Computed values

orthorhombic Ga2InP3 (Cmc21), ε_[100] = -1%, uniaxial | GGA-PBE | a: 3.938 angstrom | lattice parameter b: 20.82 angstrom | c lattice constant: 6.572 angstrom | density ρ: 4.280 g cm⁻³ | mean nearest-neighbour distance: 2.409 angstrom | shortest Ga nearest-neighbour distance: 2.376 angstrom
zinc-blende cobalt mononitride, ε_[111] = -2.4%, uniaxial | GGA-PBE | a: 4.241 angstrom | density ρ: 6.357 g cm⁻³ | mean nearest-neighbour distance: 1.819 angstrom | shortest Co nearest-neighbour distance: 1.819 angstrom | largest Co–ligand distance in the first coordination shell: 1.842 angstrom | mean transverse strain ε_trans: 0.929 % [measured: unstrained CoN (zincblende, F-43m): a = 4.297 Å]
rhombohedral SnMgAs2 (R3m), ε_[0001] = +1.5%, uniaxial | GGA-PBE | a: 4.329 angstrom | c lattice constant: 21.39 angstrom | density ρ: 4.203 g cm⁻³ | mean nearest-neighbour distance: 2.618 angstrom | shortest Sn nearest-neighbour distance: 2.579 angstrom | largest Sn–ligand distance in the first coordination shell: 2.756 angstrom
Ti2TaVS8 (Cmm2), +1% biaxial strain in the (100) plane | GGA-PBEsol | a: 8.185 angstrom | lattice parameter b: 8.352 angstrom | c lattice constant: 6.666 angstrom | density ρ: 4.257 g cm⁻³ | mean nearest-neighbour distance: 2.341 angstrom | shortest V nearest-neighbour distance: 2.289 angstrom
tetragonal aluminum orthoniobate (P-4m2), pressure: 20 GPa | GGA-PBE | a: 3.329 angstrom | c lattice constant: 4.969 angstrom | density ρ: 5.544 g cm⁻³ | mean nearest-neighbour distance: 1.883 angstrom | shortest O nearest-neighbour distance: 1.876 angstrom | largest O–ligand distance in the first coordination shell: 1.890 angstrom
tetragonal yttrium orthoniobate (P-4m2) | GGA-PBEsol | a: 3.555 angstrom | c lattice constant: 5.347 angstrom | density ρ: 6.041 g cm⁻³ | mean nearest-neighbour distance: 2.088 angstrom [measured: YNbO4 (β-fergusonite, C2/c): density = 5.57 g/cm³ (calculated from cell)]
BiSb (R3m), +3% uniaxial strain along [0001] | LDA | a: 4.363 angstrom | c lattice constant: 11.57 angstrom | density ρ: 8.639 g cm⁻³ | mean nearest-neighbour distance: 2.972 angstrom | shortest Bi nearest-neighbour distance: 2.972 angstrom | largest Bi–ligand distance in the first coordination shell: 3.397 angstrom [measured: unstrained BiSb (R-3m): density = 8.392 g/cm³ (284.15 K, specific gravity of Bi-Sb alloy)]
tetragonal lead zirconate titanate 50/50 (P4mm) | GGA-PBE | a: 4.002 angstrom | c lattice constant: 8.911 angstrom | density ρ: 7.557 g cm⁻³ | mean nearest-neighbour distance: 2.068 angstrom | shortest Ti nearest-neighbour distance: 1.760 angstrom | largest Ti–ligand distance in the first coordination shell: 1.760 angstrom
trigonal MgBaK2P2O8 (P-3m1) | r²SCAN | a: 5.425 angstrom | c lattice constant: 7.220 angstrom | density ρ: 3.878 g cm⁻³ | mean nearest-neighbour distance: 1.827 angstrom | shortest Mg nearest-neighbour distance: 2.109 angstrom | largest Mg–ligand distance in the first coordination shell: 2.109 angstrom
Nb2Mo3 (C2/m), -1% uniaxial strain along [100] | r²SCAN | a: 13.06 angstrom | lattice parameter b: 4.530 angstrom | c lattice constant: 2.799 angstrom | density ρ: 9.590 g cm⁻³ | mean nearest-neighbour distance: 2.726 angstrom | shortest Mo nearest-neighbour distance: 2.720 angstrom
tetragonal Pb6Au4Eu (I-42m) | PBE+U | a: 7.908 angstrom | c lattice constant: 10.48 angstrom
rhombohedral Al4GaPAs4 (R3m), +2% (0001) biaxial strain | GGA-PBE | a: 4.102 angstrom | c lattice constant: 48.78 angstrom | density ρ: 3.562 g cm⁻³ | mean nearest-neighbour distance: 2.464 angstrom | shortest As nearest-neighbour distance: 2.479 angstrom | largest As–ligand distance in the first coordination shell: 2.506 angstrom
tetragonal AgYTe2 (P-421m), ε_[110] = +1%, uniaxial | GGA-PBEsol | a: 6.965 angstrom | c lattice constant: 4.667 angstrom | density ρ: 6.630 g cm⁻³ | mean nearest-neighbour distance: 2.891 angstrom | shortest Y nearest-neighbour distance: 2.966 angstrom | largest Y–ligand distance in the first coordination shell: 3.149 angstrom [measured: unstrained AgYTe2 (tetragonal, AgGdTe2 type, P-421m): density = 6.45 g/cm³ (X-ray); unstrained AgYTe2 (low-temperature tetragonal, P-421m): a = 7.149, c = 4.593 Å (powder XRD)]
orthorhombic CrNiRb3O4 (Cmcm) | PBE+U | a: 6.477 angstrom | lattice parameter b: 9.854 angstrom | c lattice constant: 11.16 angstrom
omeiite (OsAs2), +1% (010) biaxial strain | GGA-PBEsol | a: 5.482 angstrom | lattice parameter b: 6.170 angstrom | c lattice constant: 3.040 angstrom | density ρ: 10.98 g cm⁻³ | mean nearest-neighbour distance: 2.445 angstrom | shortest Os nearest-neighbour distance: 2.445 angstrom [measured: OsAs2 (Pnnm): a = 5.412, b = 6.19, c = 3.013 Å (diffraction, on the paper's own axes); unstrained OsAs2 (omeiite, Pnnm): density = 11.21 g/cm³]
InCuH2O2 (C2) | GGA-PBEsol | a: 8.342 angstrom | c lattice constant: 2.854 angstrom | density ρ: 5.167 g cm⁻³ | mean nearest-neighbour distance: 1.368 angstrom | conventional unit cell angle β: 90.66 °
Co5Ge2Si3 (P4/mmm), at 6 GPa | GGA-PBEsol | a: 2.726 angstrom | c lattice constant: 14.47 angstrom | density ρ: 8.099 g cm⁻³ | mean nearest-neighbour distance: 2.378 angstrom | shortest Co nearest-neighbour distance: 2.327 angstrom | largest Co–ligand distance in the first coordination shell: 2.726 angstrom
orthorhombic Nb2Hf3Ti2C7 (Imm2) | GGA-PBEsol | a: 3.167 angstrom | lattice parameter b: 4.482 angstrom | c lattice constant: 22.12 angstrom | density ρ: 9.534 g cm⁻³ | mean nearest-neighbour distance: 2.213 angstrom | shortest Ti nearest-neighbour distance: 2.164 angstrom
alpha-BeI2 (Ibam), +0.8% uniaxial strain along [001] | PBE+D3(BJ) | a: 5.945 angstrom | lattice parameter b: 11.23 angstrom | c lattice constant: 6.024 angstrom | density ρ: 4.340 g cm⁻³ | mean nearest-neighbour distance: 2.420 angstrom | shortest I nearest-neighbour distance: 2.420 angstrom [measured: BeI2 (Ibam): a = 6.025, b = 11.316, c = 6.035 Å (diffraction, on the paper's own axes); unstrained BeI2 (orthorhombic, Ibam): density = 4.325 g/cm³ (298 K)]
monoclinic W3V2C2N3 (Pm), +1.5% (001) biaxial strain | LDA | a: 4.942 angstrom | lattice parameter b: 2.782 angstrom | c lattice constant: 7.407 angstrom | density ρ: 12.44 g cm⁻³ | mean nearest-neighbour distance: 2.129 angstrom | shortest W nearest-neighbour distance: 2.150 angstrom
orthorhombic AlB5P6 (Amm2) | rev-vdW-DF2 | a: 7.032 angstrom | lattice parameter b: 3.296 angstrom | c lattice constant: 17.56 angstrom | density ρ: 2.178 g cm⁻³ | mean nearest-neighbour distance: 1.890 angstrom
TaWMo2Se8 (P3m1), -2% biaxial strain in the (0001) plane | PBE+D3(BJ) | a: 3.251 angstrom | c lattice constant: 25.58 angstrom | density ρ: 8.429 g cm⁻³ | mean nearest-neighbour distance: 2.534 angstrom | shortest Mo nearest-neighbour distance: 2.522 angstrom | largest Mo–ligand distance in the first coordination shell: 2.523 angstrom
tetragonal In5PAs4 (I-4) | GGA-PBEsol | a: 9.556 angstrom | c lattice constant: 6.046 angstrom | density ρ: 5.442 g cm⁻³ | mean nearest-neighbour distance: 2.594 angstrom | shortest As nearest-neighbour distance: 2.631 angstrom | largest As–ligand distance in the first coordination shell: 2.636 angstrom
trigonal AlGa3In2Sb6 (P3m1), +1% (0001) biaxial strain | r²SCAN | a: 4.471 angstrom | c lattice constant: 21.85 angstrom | density ρ: 5.253 g cm⁻³ | mean nearest-neighbour distance: 2.701 angstrom | shortest Al nearest-neighbour distance: 2.677 angstrom | largest Al–ligand distance in the first coordination shell: 2.716 angstrom
Hf3ZrO8 (I-42m) | GGA-PBE | a: 5.101 angstrom | c lattice constant: 10.50 angstrom | density ρ: 9.171 g cm⁻³ | mean nearest-neighbour distance: 2.074 angstrom | shortest Zr nearest-neighbour distance: 2.074 angstrom | largest Zr–ligand distance in the first coordination shell: 2.074 angstrom
SnSi7C8 (Pm), +0.75% biaxial strain in the (001) plane | GGA-PBE | a: 5.512 angstrom | lattice parameter b: 3.175 angstrom | c lattice constant: 10.34 angstrom | density ρ: 3.775 g cm⁻³ | mean nearest-neighbour distance: 1.909 angstrom | shortest Sn nearest-neighbour distance: 2.079 angstrom
orthorhombic SiGe (Imm2) | GGA-PBEsol | a: 3.929 angstrom | lattice parameter b: 3.935 angstrom | c lattice constant: 16.65 angstrom | density ρ: 3.899 g cm⁻³ | mean nearest-neighbour distance: 2.393 angstrom | shortest interatomic distance involving Si: 2.369 angstrom
monoclinic AlB5As6 (Pm), +3% (100) biaxial strain | rev-vdW-DF2 | a: 6.045 angstrom | lattice parameter b: 3.596 angstrom | c lattice constant: 8.893 angstrom | density ρ: 4.558 g cm⁻³ | mean nearest-neighbour distance: 2.142 angstrom | shortest As nearest-neighbour distance: 2.067 angstrom
rhombohedral NiPdCo2 (R-3m), -1% (0001) biaxial strain | GGA-PBEsol | a: 2.529 angstrom | c lattice constant: 49.68 angstrom | density ρ: 10.25 g cm⁻³ | mean nearest-neighbour distance: 2.458 angstrom | shortest Pd nearest-neighbour distance: 2.529 angstrom | largest Pd–ligand distance in the first coordination shell: 2.829 angstrom
orthorhombic Al3Cu2Rh (Fmm2), pressure: 2.5 GPa | r²SCAN | a: 4.649 angstrom | lattice parameter b: 9.197 angstrom | c lattice constant: 7.590 angstrom | density ρ: 6.365 g cm⁻³ | mean nearest-neighbour distance: 2.451 angstrom | shortest Cu nearest-neighbour distance: 2.324 angstrom
orthorhombic Ti4CN3 (Pmmm), pressure: 3 GPa | GGA-PBEsol | a: 2.977 angstrom | lattice parameter b: 4.209 angstrom | c lattice constant: 11.92 angstrom | density ρ: 5.458 g cm⁻³ | mean nearest-neighbour distance: 2.097 angstrom | shortest C nearest-neighbour distance: 2.091 angstrom
TaWSe4 (P-6m2) | PBE+D3(BJ) | a: 3.353 angstrom | c lattice constant: 12.69 angstrom | density ρ: 9.146 g cm⁻³ | mean nearest-neighbour distance: 2.565 angstrom | shortest Se nearest-neighbour distance: 2.549 angstrom | largest Se–ligand distance in the first coordination shell: 2.581 angstrom [measured: W0.50Ta0.50Se2 (alloy, CdCl2 type, R-3m): density = 8.999 g/cm³ (powder, X-ray density)]